DFT results

We ran rev-vdW-DF2 on a sheet of vulcanite CuTe (Pmmn) (2 layers) (remark: doubtful) and found that its cleavage energy is 0.41 J/m^2.
We ran PET-OMat-S+D3(BJ) (machine-learned potential) on rhombohedral LaNbN2Cl2 (#160) and found that its volume per atom is 18.9 Å^3/atom.
We ran HSE06@PBE on the (100) monoclinic GaAlO3 surface (film thickness 11.7 Å) and found that its calculated band gap is 4.98 eV. In the lab, GaAlO3 (alloy, R-3c) shows a band gap of 6.45 eV (film, XPS energy-loss onset).
When FeCl2 (R-3m) is calculated with SCAN (remark: doubtful: it includes the strain energy of another functional's geometry), the E_form is -1.08 eV/atom. As measured, FeCl2 (R-3m) has a formation enthalpy of -341.8 kJ/mol (298 K, review of thermochemical data).
When a (0001)-oriented surface of hexagonal K3P (potassium phosphide) (#194) (film thickness 20.3 Å) is calculated with GGA-PBEsol, the VBM depth below vacuum is 2.11 eV.
When a (110)-oriented surface of cubic CdO (cadmium oxide) (#216) (film thickness 7.3 Å) is calculated with HSE06, the VBM depth below vacuum is 6.60 eV.
When a neutral Ga vacancy (site 1 of 4) in Ga4Te3S (P3m1) (under -2% of biaxial strain in the (0001) plane, 32-atom cell) is calculated with PBE+D3(BJ), the mean outward displacement of first-shell atoms from the defect site is -0.564 Å and the maximum host-atom displacement Δr_max is 1.153 Å.
We ran PET-OMAD-S (machine-learned potential) on a neutral In vacancy (site 5 of 6) in In6As5Sb (Pm) (24-atom cell, from the pure elements) and found that its formation energy E_f is 3.16 eV.
When KNa2Cl3 (Immm) is calculated with GGA-PBEsol, the transverse sound velocity vt of the polycrystalline aggregate is 2.404 km/s and the θD from elastic constants is 272.7 K.
When a nanosheet of trigonal InGaSSe (#156) (1-layer slab) is calculated with PBE+D3, the VBM depth below vacuum is 5.83 eV.
When the (110) orthorhombic ordered NiGe0.5Si0.5 surface (#25) (film thickness 9.1 Å) is calculated with GGA-PBE, the specific surface energy is 0.74 J/m^2.
We ran HSE06 on tetragonal SrCaZrRuO6 (#82) and found that its maximum site-projected spin moment is 1.173 Bohr magnetons.
When the (11-20) CuPt-ordered GaP0.5As0.5 surface (#160) (film thickness 4.0 Å) is calculated with PBE0@PBE, the calculated minimum direct band gap is 3.306 eV. Experiment gives GaP0.5As0.5 (alloy, F-43m) a smallest direct gap of 2.04 eV (polycrystal, 1e+17 carriers per cm³, 300 K, electroreflectance).
We ran r²SCAN on the (010) surface of TiRuO4 (Cmmm) (9.9 Å film) and found that its electronic DOS in a window of about ±0.2 eV centered on the Fermi energy is 0.285 states/eV per atom, its spin polarisation in the vicinity of the Fermi level is -87.89 % and its maximum site-projected spin moment is 1.172 Bohr magnetons.
When the (110) B2 ruthenium aluminide surface (film thickness 8.4 Å) is calculated with GGA-PBE, the workfunction is 4.68 eV.
We ran GGA-PBEsol on orthorhombic Ru2Rh (#63) and found that its volume per atom is 13.4 Å^3/atom.
We ran PBE+D3 on the (100) beta-gallium oxide surface (film thickness 12.1 Å) (remark: doubtful: it includes the strain energy of another functional's geometry) and found that its specific surface energy is 0.75 J/m^2.
We ran LDA on triclinic In5AlPSb5 (#1) and found that its unit cell dimension a is 4.452 Å, its b is 8.914 Å, its unit cell dimension c is 9.969 Å, its ρ is 5.489 g cm⁻³, its avg. NN distance rNN is 2.667 Å and its average distance from P to its 4 nearest neighbors is 2.592 Å.
When the (010) surface of WCrGe2Si2 (Amm2) (6.9 Å film) is calculated with GGA-PBE (remark: doubtful), the workfunction is 4.30 eV.
When a nanosheet of BiSc2SbSe2Te4 is calculated with LDA, the conduction band minimum below the vacuum level is 4.93 eV.
When a (110)-oriented surface of cubic Co (cobalt) (#225) (film thickness 6.2 Å) is calculated with r2SCAN+rVV10, the electronic DOS in a window of about ±0.2 eV centered on the Fermi energy is 0.942 states/eV per atom, the spin polarisation in the vicinity of the Fermi level is -71.93 % and the maximum site-projected spin moment is 2.064 Bohr magnetons.
When a nanosheet of rhombohedral Sb2Se2Te (#160) (1-layer slab) is calculated with LDA (remark: doubtful), the conduction band minimum below the vacuum level is 5.01 eV.
We ran r²SCAN on a neutral Sr-on-Ta antisite in cubic perovskite SrTaO3 (#221) (40-atom simulation cell, with respect to the elemental phases) and found that its formation energy E_f is 1.47 eV.
We ran LDA on a neutral N-site vacancy (site 8 of 8) in monoclinic SnGe2Si3N8 (#6) (supercell of 28 atoms) and found that its calculated largest Eg near the Fermi energy is 1.600 eV and its calculated occupied-unoccupied gap is 0.000 eV.